DFT results

crystal  space group  case  functional  remark  result  lab value
RuNiSi$_{4}$  P4/mmm, #123  Mn replacing Ru, 1 in 4  MACE-MPA-0 (machine-learned potential)  doubtful: it relaxed to a cell whose proportions differ from the given one's by over 8%  substitution energy E$_{sub}$ 0.47 eV  -
TaSe$_{2}$  P6$_{3}$/mmc, #194  two-dimensional structure, 1 layer  optB86b-vdW  -  workfunction 5.54 eV  TaSe2 (P63/mmc): work function 5.5 eV (film, 4 layers, in-situ ultraviolet photoemission)
PtHg4  Im-3m  -  DFT (r2SCAN)  -  density of states within about 0.4 eV of the Fermi energy 0.180 states/eV per atom  -
CoAg  R$\bar{3}$m, #166  Cd replacing Ag, 1 in 16  DFT (PBEsol)  -  a-axis lattice constant 2.674 Å; c lattice constant 13.36 Å; average bond length at the dopant site (12 nearest neighbors) 2.711 Å; relative change in mean atomic volume 0.435 %  -
Hf$_{3}$S$_{4}$Se$_{2}$  P$\bar{3}$m1, #164  neutral Cu interstitial, 36-atom cell, from the pure elements  AM05  doubtful: it includes the strain energy of another functional's geometry  energy of formation 0.46 eV  -
Cd3HgS4  Amm2  Ag substituting for Hg, 1 in 4  DFT (LDA)  doubtful: it includes the strain energy of another functional's geometry  substitution energy E$_{sub}$ 1.06 eV  -
Li$_{2}$ScBiS$_{4}$  C2/m, #12  -  MACE-MPA-0 (machine-learned potential)  -  formation energy from the elements -1.25 eV per atom  -
Sn$_{4}$S$_{5}$Se$_{3}$  -  two-dimensional structure  hybrid DFT (HSE06)  doubtful  ionization potential 6.64 eV  -
GdY$_{5}$  Amm2, #38  (010) face, 3.6 Å film  DFT (r2SCAN)  -  density of states within about 0.2 eV of the Fermi energy 1.177 states/eV per atom; spin polarisation of the electronic states near the Fermi level -8.68 %; largest on-site spin moment 7.688 Bohr magnetons  -
TiFe$_{3}$Co$_{2}$  Cmmm, #65  (100) face, 4.0 Å film  PET-OMat-S (machine-learned potential)  -  surface formation energy 2.25 J m-2  -
Sn2GeSi5  Cmm2  neutral Ge-on-Sn antisite, 32-atom cell, from the pure elements  DFT (LDA)  doubtful: it includes the strain energy of another functional's geometry  energy of formation -0.08 eV  -
SnGeSe$_{2}$  Pmc2$_{1}$, #26  -  rev-vdW-DF2  -  a-axis lattice constant 4.025 Å; length of lattice vector b 4.465 Å; c lattice constant 11.32 Å; volumetric mass density 5.703 g cm⁻³; mean nearest-neighbor separation 2.634 Å; average layer spacing d$_{avg}$ 5.659 Å  -
Ta$_{2}$Mo$_{2}$S$_{5}$Se$_{3}$  Pm, #6  -  PBE+D3(BJ)  -  avg. distance from Ta to its 6 NNs 2.498 Å  -
ScInN$_{2}$  P4/mmm, #123  neutral O interstitial, 32-atom cell, from the pure elements  DFT (r2SCAN)  -  energy of formation 0.69 eV  -
Ga$_{4}$Al$_{3}$N$_{4}$P$_{3}$  Cm, #8  C replacing N (site 4 of 4), 25% C  DFT (PBEsol)  -  a-axis lattice constant 11.51 Å; length of lattice vector b 3.295 Å; c lattice constant 10.74 Å; average bond length at the dopant site (4 nearest neighbors) 1.970 Å; relative change in mean atomic volume 0.726 %  -
SnPtS$_{4}$  P2/m, #10  two-dimensional structure, 2 layers  DFT (PBE)  -  electron affinity 4.87 eV  -